At the rev-vdW-DF2 level, cooperite (platinum monosulfide) (+3% biaxial strain in (100), no Poisson relaxation) shows a calculated band gap of 0.0 eV. Experimentally, PtS (tetragonal, B17, P42/mmc) has a band gap of 0.64 eV (polycrystal, thermal gap, p-type).
At the PBEsol level, orthorhombic intermetallic ScNbSn4 [F222, no. 22] shows a length of lattice vector a of 5.534 angstrom, a b-axis lattice constant of 9.404 angstrom, a c-axis lattice parameter of 9.772 angstrom, a density of 8.003 g/cc, an average nearest-neighbor distance ⟨d_NN⟩ of 2.906 angstrom and a shortest Sc–X distance (X in the first shell) of 2.903 angstrom.
At the non-SCC DFTB (tight binding) level, orthorhombic tridymite (SiO2) [C2221] (-1.6% biaxial strain in the (100) plane) shows an average volume per atom of 13 Å³/atom. In experiments on unstrained SiO2 (C2221), the volume is 15.08 Å³/atom (diffraction).
At the PBE level, monoclinic magnesium lanthanum niobium oxide (Mg2LaNbO6) [C2/m, no. 12] shows a density of 4.553 g/cc, an average nearest-neighbor distance ⟨d_NN⟩ of 2.025 angstrom, a length of lattice vector a of 10.98 angstrom, a b-axis lattice constant of 5.411 angstrom, a c-axis lattice parameter of 5.231 angstrom and an angle β between the conventional lattice vectors a and c of 117.9 °.